Calculated properties

Tersoff (force field) run on SiGe7 (space group Amm2), +1% uniaxial strain along [010] finished: volume = 22.4 Å³ per atom
PBE run on A15 Mo3Ga, -2% biaxial strain in the (001) plane finished: volume = 14.9 Å³ per atom [experimental value: unstrained Mo3Ga (Pm-3n): volume = 15.06 Å³/atom (30 K, diffraction)]
PBE run on cubic Rb2WCl6 (rubidium tungsten chloride) (space group Fm-3m) finished: volume = 29.2 Å³ per atom [experimental value: volume = 27.42 Å³/atom (293 K, diffraction)]
r2SCAN run on orthorhombic Nb3V2CN4 (space group Amm2) finished: volume = 10.1 Å³ per atom
PBEsol run on rhombohedral InGaZnO4 (indium gallium zinc oxide) (space group R3m), +2% biaxial strain in the (0001) plane finished: volume = 11.9 Å³ per atom
PBE+U run on Sr2PrCr3O8 (space group P4/mmm) finished: volume = 13.2 Å³ per atom
MACE-MPA-0 (machine-learned potential) run on Ag, +3% uniaxial strain along [110] finished: volume = 18.2 Å³ per atom [experimental value: unstrained Ag (Fm-3m): volume = 16.87 Å³/atom (diffraction)]
SevenNet-0 (machine-learned potential) run on tetragonal SrRuO3 (space group I4/mcm), -2.4% uniaxial strain along [100] finished: volume = 12.5 Å³ per atom [experimental value: unstrained SrRuO3 (Pnma): volume = 12.08 Å³/atom (diffraction)]
PET-OMAD-S (machine-learned potential) run on tetragonal Cr5B3 (chromium boride) (space group I4/mcm), -1.2% uniaxial strain along [001] finished: volume = 8.9 Å³ per atom [experimental value: unstrained Cr5B3 (I4/mcm): volume = 9.91 Å³/atom (diffraction)]
MACE-MPA-0 (machine-learned potential) run on Ti2PN (space group P4/mmm), at 12 GPa finished: volume = 11.7 Å³ per atom
MEAM (force field) run on Cu3Au-type PtNi3, at 6 GPa finished: volume = 11.6 Å³ per atom
PBEsol run on monoclinic SnSi5Ge6 (space group C2), +2% biaxial strain in the (010) plane finished: volume = 22.8 Å³ per atom
LAK run on cubic K2SnWO6 (potassium tin tungsten oxide) (space group Fm-3m) finished: volume = 12.8 Å³ per atom
PBEsol run on tetragonal ZrSiO4 (space group P4/mmm) finished: volume = 9.5 Å³ per atom [experimental value: ZrSiO4 (I41/amd): volume = 10.86 Å³/atom (diffraction)]
SevenNet-l3i5 (machine-learned potential) run on orthorhombic AgHg2GaS4 (silver mercury gallium sulfide) (space group Pmn21) finished: volume = 24.6 Å³ per atom
SevenNet-0 (machine-learned potential) run on trigonal ordered Al0.25Ga0.75Sb (space group P3m1) finished: volume = 30.1 Å³ per atom
GFN1-xTB (tight binding) run on monoclinic ordered Sn0.5Si0.125Ge0.375 (space group Pm) finished: volume = 28.0 Å³ per atom
PBEsol run on B20 CoSi (space group P213), +1% biaxial strain in the (001) plane finished: volume = 10.8 Å³ per atom
PET-OMat-S (machine-learned potential) run on MgGa2S4 (space group Cccm) finished: volume = 20.7 Å³ per atom [experimental value: MgGa2S4 (C2/c): volume = 20.81 Å³/atom (diffraction)]
PBEsol run on rock-salt SnTe (space group Fm-3m) finished: volume = 31.1 Å³ per atom [experimental value: volume = 31.55 Å³/atom (diffraction)]
RPBE run on rhombohedral PbMgSSe (space group R3m), at 2 GPa finished: volume = 28.5 Å³ per atom
vdW-DF2 run on 2H-CuGaO2 finished: volume = 12.4 Å³ per atom [experimental value: CuGaO2 (R-3m): volume = 11.32 Å³/atom (diffraction)]
PBEsol+D3(BJ) run on alpha-LiFeO2-type LiInO2, at 20 GPa finished: volume = 9.4 Å³ per atom
r2SCAN+rVV10 run on tetragonal Sr2SnGeF8 (space group P4mm) finished: volume = 14.7 Å³ per atom
PBEsol run on 2H-SiC, +0.75% biaxial strain in the (0001) plane finished: volume = 10.5 Å³ per atom [experimental value: unstrained SiC (P63mc): volume = 10.34 Å³/atom (diffraction)]
r2SCAN run on orthorhombic intermetallic Pd3Au3Sn2 (space group Pmm2), -1.6% biaxial strain in the (001) plane finished: volume = 17.3 Å³ per atom
PBE run on Mn2AlNbS6 (space group R3) finished: volume = 18.1 Å³ per atom
SevenNet-0 (machine-learned potential) run on ilmenite-type MnSnO3 (space group R-3), at 3 GPa finished: volume = 12.3 Å³ per atom [experimental value: MnSnO3 (R-3) at ambient pressure: volume = 12.02 Å³/atom (diffraction)]
PBEsol run on B31 NiSi, -3% biaxial strain in the (010) plane finished: volume = 11.5 Å³ per atom [experimental value: unstrained NiSi (Pnma): volume = 12.10 Å³/atom (diffraction)]
EAM (force field) run on NiCo5Pd2 (space group P3m1) finished: volume = 12.2 Å³ per atom
PBE run on BaMnSb2 (space group I4/mmm) (remark: not the ground state) finished: volume = 30.9 Å³ per atom [experimental value: volume = 31.22 Å³/atom (diffraction)]
MACE-MPA-0 (machine-learned potential) run on tetragonal intermetallic Ca2CoAg (space group P4/mmm) finished: volume = 22.9 Å³ per atom